First-principles data

| crystal | symmetry | case | observed | theory | remark | volume [Å³/atom] |
|---|---|---|---|---|---|---|
| AlGa5As4Sb2 | P3m1 | +2.4% biaxial strain parallel to (0001) | - | N12 | - | 25.4 |
| TiRuAl2 | F-43m | +2.25% biaxial strain in the (111) plane | - | MACE-MPA-0 (machine-learned potential) | - | 15.2 |
| BiCoRh2 | I4/mmm | - | - | DFT-PBEsol | - | 15.1 |
| Ge2O3 | Pnma | - | - | r²SCAN+rVV10 | - | 12.3 |
| HgF2 | Pnma | - | HgF2 (Fm-3m): volume 14.17 Å³/atom (diffraction) | DFT-r2SCAN | - | 13.1 |
| 1T-PdSe2 | - | uniaxially strained by +2.4% along [0001] | unstrained PdSe2 (Pbca): volume 21.20 Å³/atom (diffraction) | HSE12s | - | 20.5 |
| PbFe5 | P-3m1 | - | - | DFT-PBEsol | - | 13.1 |
| MgAs4Se8 | C2/m | - | - | rev-vdW-DF2 | - | 25.1 |
| Zr7Sc | Immm | - | - | MACE-MPA-0 (machine-learned potential) | - | 23.4 |
| V3Mn3Ge2 | Pmm2 | - | - | DFT-PBEsol | - | 12.0 |
| CrHfCN | R3m | - | - | DFT-PBEsol | not the ground state | 10.2 |
| WTl3O3F3 | R3 | at 8 gigapascals | - | DFT-PBEsol | - | 15.6 |
| Ag2NiCo | P-6m2 | - | - | EAM (force field) | - | 14.4 |
| Sn2NiCu2Ag3 | R3m | at 12 gigapascals | - | DFT (LDA) | - | 14.3 |
| NiPd3Ir | Cm | - | - | MACE-MPA-0 (machine-learned potential) | - | 14.3 |
| β-MoGe2 | - | uniaxially strained by -0.8% along [110] | unstrained MoGe2 (Pnma): volume 15.65 Å³/atom (diffraction) | TM | - | 14.8 |
| antiperovskite InSc3N | Pm-3m | at 3 gigapascals | InSc3N (Pm-3m) at ambient pressure: volume 17.60 Å³/atom (diffraction) | DFT-r2SCAN | - | 17.3 |
| Bi6Y5La | C2/m | uniaxially strained by -2.4% along [100] | - | DFT-r2SCAN | - | 32.1 |
| ZrHf3C2S2 | P-6m2 | P-6m2 configuration, 20% heteroatomic pairs | - | DFT-r2SCAN | - | 15.0 |
| AlScCdS2Te2 | C2 | - | - | DFT-PBEsol | - | 28.6 |
| Ni4GeSi | P4/mmm | - | - | DFT-r2SCAN | - | 12.7 |
| RhNaCl6 | R-3 | - | - | DFT-PBEsol | - | 22.5 |
| Al6N2P3As | P3m1 | - | - | DFT (LDA) | - | 16.9 |
| HfCaNa2Te4 | P2/m | -1% biaxial strain parallel to (010) | - | DFT-HSE06 | - | 30.2 |
| AuPt2Sr6 | P-31m | - | - | MS-PBEl | - | 40.2 |
| TaHf2B6 | P6/mmm | - | - | SCAN | - | 9.5 |
| GaPd2Ti2Sb | Ama2 | - | - | PET-OMat-S (machine-learned potential) | - | 18.9 |
| In3Se4 | R-3m | at 4 gigapascals | - | r²SCAN+D3(BJ) | - | 23.3 |
| U3O8 | Cmmm | +0.75% biaxial strain parallel to (010) | unstrained U3O8 (C222): volume 15.08 Å³/atom (diffraction) | DFT-PBEsol | - | 15.1 |
| CuNaKRbF6 | F-43m | - | - | SOGGA | - | 14.3 |
| Ti2SrBaO6 | P4mm | +1.6% biaxial strain parallel to (001) | - | rigid-ion Morse (force field) | - | 12.6 |
| InGa2Al3As6 | P3m1 | +1.6% uniaxial strain along [11-20] | - | DFT-r2SCAN | - | 23.9 |